Ag1 Cd1 Cu1 Si1 Te4 [C2, #5] by HSE06 → atomic volume 29.9 Å³ per atom
OsBiSe [P21/c] by r²SCAN → atomic volume 21.4 Å³ per atom
MgTaZnSn [P-1] by PET-MAD-S 1.6 (machine-learned potential) → atomic volume 18.2 Å³ per atom
Al1 Mn1 Te4 [P2/m, #10] by rev-vdW-DF2 → atomic volume 26.3 Å³ per atom
BaSrZrTaO6 [F-43m] by SG4 → atomic volume 13.8 Å³ per atom
Ca2 Cu2 Ga1 [C2/c, #15] by GGA-PBEsol → atomic volume 19.9 Å³ per atom
K1 Li1 Na1 Ni1 O2 [I4̄m2, #119] by HISS → atomic volume 14.7 Å³ per atom
Co2 Mg2 Si1 [P4/mbm, #127] by GGA-PBEsol → atomic volume 13.9 Å³ per atom
Ba1 Cr1 O4 Sr1 [P2₁/m, #11] by GGA-PBEsol → atomic volume 16.5 Å³ per atom
Rh3In [P63/mmc] by SevenNet-0 (machine-learned potential) → atomic volume 15.7 Å³ per atom
Ba1 S6 [C2/c, #15] by MACE-MPA-0 (machine-learned potential) → atomic volume 29.3 Å³ per atom
Ag1 Pt1 [P4/nmm, #129] by GGA-PBEsol → atomic volume 15.7 Å³ per atom
Cu1 Nb2 Ti1 [P4mm, #99] by r2SCAN+rVV10 → atomic volume 16.0 Å³ per atom
Al4 Hf1 Ni2 Y1 [Amm2, #38] by PET-OMat-S (machine-learned potential) → atomic volume 16.5 Å³ per atom
AA-stacked graphite (C) by r2SCAN+rVV10 → atomic volume 9.3 Å³ per atom; vs measured: C (Fd-3m): volume = 5.67 Å³/atom (283 K, diffraction)
Se6 Ti1 V1 Zr1 [Cm, #8] by vdW-DF2 → atomic volume 26.2 Å³ per atom
In1 La4 Te3 [I4/mmm, #139] by r²SCAN → atomic volume 34.7 Å³ per atom
C2 Ru1 [Pmmn, #59] by HSE06 → atomic volume 8.7 Å³ per atom
O3 Sb1 Sc1 [R3m, #160] by r²SCAN → atomic volume 14.9 Å³ per atom
Ag1 Cu3 Ru2 [Amm2, #38] by r²SCAN → atomic volume 13.4 Å³ per atom
Ge3 Sn1 [Imm2, #44] by r²SCAN → atomic volume 25.8 Å³ per atom
Ru1 Te3 V1 [R3̄, #148] by r²SCAN → atomic volume 23.8 Å³ per atom
Co1 Eu2 Ru3 Si4 [C222, #21] by GGA-PBEsol → atomic volume 16.4 Å³ per atom
Sn2HgSeTe2 [C2] by PET-OMat-S (machine-learned potential) → atomic volume 30.2 Å³ per atom
BaZnAl2 [R-3m] by GGA-PBEsol → atomic volume 25.2 Å³ per atom
Ta2 V3 W1 [R3̄m, #166] by HSE06 → atomic volume 15.4 Å³ per atom
C3 Cr1 Nb1 V1 W1 [Pm, #6] by HSE06 → atomic volume 10.4 Å³ per atom
Pd2 Pt3 Zn4 [P3̄m1, #164] by GGA-PBEsol → atomic volume 14.0 Å³ per atom
Hg2 S6 Se1 Te1 Zn6 [Imm2, #44] by PET-OMAD-S (machine-learned potential) → atomic volume 22.0 Å³ per atom
SrSe3 [P-421m] by HSE06 → atomic volume 26.2 Å³ per atom
Au2 Bi1 In3 Pd10 [Pmmm, #47] by PET-OMAD-S (machine-learned potential) → atomic volume 16.2 Å³ per atom
Cd2 Hg3 S2 Se2 Te1 [Pm, #6] by PET-OMat-S (machine-learned potential) → atomic volume 30.1 Å³ per atom